DFT results

## Ta₂O₅ (Pmm2), [001], [100] shear strain component = +0.75%
SCAN results
calculated band gap Eg: 2.5 eV
experiment: unstrained Ta2O5 (orthorhombic): band gap 4.1 eV

## ZnAg₂O₄ (I4₁/amd)
PBE results
remark: doubtful: it includes the strain energy of another functional's geometry
ΔEf: -0.3 eV per atom

## ZnHgTe₂ (P-4m2), uniaxially strained by -4.5% along [001]
PBE results
mean atomic volume: 32 Å3/atom

## SiO₂ (Ama2)
PBEsol results
mean atomic volume: 16 Å3/atom
experiment: SiO2 (P3221): volume 12.54 Å³/atom (diffraction)

## Ni₈Nb₂TaTi (R3m)
PBEsol results
mean atomic volume: 12 Å3/atom

## TaTiGe₂ (Pmm2)
PBE results
remark: doubtful: it includes the strain energy of another functional's geometry
ΔEf: -0.3 eV per atom

## cubic PbCsF₃, uniaxially strained by +1.5% along [001]
LDA results
reciprocal of the direction-averaged inverse hole effective mass: 0.329 m₀

## tetragonal TiBaO₃ (P4mm), under uniaxial strain of +2.4% in the [001] direction, other dimensions fixed
PBE results
lowest optical phonon frequency at Γ (imaginary shown as negative): -126.3 cm-1

## Cu₂GeSe₃ (Cc)
PBE+D3(BJ) results
energy relative to the ordered Imm2 structure: 1.978 meV atom⁻¹

## PtCo₃Fe₂ (Cmmm), uniaxially strained by -1% along [001]
MACE-MPA-0 (machine-learned potential) results
strain energy: 0.336 meV atom⁻¹
σ_uniaxial (tensile > 0): -0.883 GPa

## TaLaCd₂N₄ (I-4m2), at 12 GPa
TPSS results
average DOS within approximately ±0.2 eV of the Fermi level: 0.067 states/eV per atom

## NbRuSr₂O₆ (I4/m)
PBE results
mean atomic volume: 13 Å3/atom

## VCdSrO₄ (I4mm)
PET-OMat-S (machine-learned potential) results
remark: doubtful: it relaxed to a cell whose proportions differ from the given one's by over 8%; without LO-TO splitting
highest optical phonon frequency at Γ: 683 cm-1

## NiPdSi (P-62m), uniaxially strained by +4.5% along [0001]
PET-OMat-S (machine-learned potential) results
mean atomic volume: 13 Å3/atom

## Ga₂Sc₂SbN₅ (I-4m2)
SevenNet-l3i5 (machine-learned potential) results
mean atomic volume: 14 Å3/atom

## cristobalite-type AlPO₄ (I-4)
PBE results
mean atomic volume: 16 Å3/atom
experiment: AlPO4 (P3221): volume 12.88 Å³/atom (298 K, diffraction)

## Pb3Se2Te (C2/c)
PBE results
unit-cell parameter a: 7.754 Å
b-axis length: 13.47 Å
c-axis length: 7.761 Å
volumetric mass density: 7.886 g cm⁻³
mean distance to the closest neighbouring atom: 3.117 Å
conventional unit-cell parameter β: 109.5 deg

## InMgLi₂ (Fm-3m)
PBEsol results
remark: without LO-TO splitting
highest optical phonon frequency at Γ: 348 cm-1

## InCuC₂O₆ (R-3)
PBE results
ΔEf: -1.2 eV per atom

## As2OSe2 (P4/nmm)
LDA results
lowest optical phonon frequency at Γ (imaginary shown as negative): -162.2 cm-1

## CuCoSeTe, sheet
PBE results
average DOS within approximately ±0.2 eV of the Fermi level: 0.847 states/eV per atom
spin polarization ratio near the Fermi energy: -46.11 %
maximum atom-resolved spin moment: 1.802 Bohr magnetons

## Mn (Fm-3m)
PW91 results
average DOS within approximately ±0.2 eV of the Fermi level: 1.439 states/eV per atom
average band velocity magnitude at EF: 4.147 10⁵ m/s

## MoWSe₂Te₂ (P3m1)
r2SCAN+rVV10 results
remark: without LO-TO splitting
highest optical phonon frequency at Γ: 342 cm-1

## TiZrGe₂Si₂ (C2)
r2SCAN results
average DOS within approximately ±0.2 eV of the Fermi level: 0.334 states/eV per atom